SiS2, sheet, two layers, parallel, S over a deeper S / PBEsol+D3(BJ) / interlayer binding energy of the bilayer: 0.513 J m-2
C15 ZrV<sub>2</sub> (space group Fd-3m, cubic) / r²SCAN / volume per atom: 16.4 Å³/atom; vs measured: volume 17.23 Å³/atom (diffraction)